DFT results

When Sr₄In₄AsP₃ in Pm, monoclinic is calculated with r²SCAN, the average volume per atom is 28.2 Å³/atom.

When Hf₄AlC₂As in P6̄m2, hexagonal is calculated with DFT-LDA, the average volume per atom is 15.6 Å³/atom.

When scrutinyite (PbO₂) (under uniaxial strain of +1.6% in the [001] direction) is calculated with optPBE-vdW, the average volume per atom is 14.6 Å³/atom. When unstrained PbO2 (Pbcn) is measured, the volume is 13.49 Å³/atom (diffraction).

We ran rVV10 on CCl2F3I in Cmce and found that its average volume per atom is 20.8 Å³/atom.

We ran PBEsol+D3 on S in R3̄m, rhombohedral and found that its average volume per atom is 20.1 Å³/atom. As measured, S (Fddd) has a volume of 25.32 Å³/atom (diffraction).

When ordered Mg₀.₈Zn₀.₂Te in R3̄m, rhombohedral is calculated with PET-MAD-S 1.6 (machine-learned potential), the average volume per atom is 25.9 Å³/atom.

When WGaCl6 in F-43m is calculated with WC, the average volume per atom is 26.3 Å³/atom.

When Ag₂Li₂TiS₄ (silver lithium titanium sulfide) in I4̄2m, tetragonal (under uniaxial strain of +2% in the [001] direction) is calculated with HSE, the average volume per atom is 21.4 Å³/atom.